DFT results

hexagonal La2O3 (space group P-3m1); r2SCAN (remark: without LO-TO splitting); top zone-centre optical mode: 442 1/cm [measured: highest zone-centre phonon 408 cm⁻¹ (single crystal, Raman spectroscopy)]
cubic BiIn4Sb3 (space group P-43m), uniaxial [001] strain of +2.4%, laterally clamped; optB88-vdW (remark: without LO-TO splitting); top zone-centre optical mode: 152 1/cm
α-ThSi2-type LaSi2 (space group I41/amd); PBEsol (remark: without LO-TO splitting); top zone-centre optical mode: 419 1/cm
rhombohedral ZnSrBaGe (space group R3m); PBEsol (remark: without LO-TO splitting); top zone-centre optical mode: 222 1/cm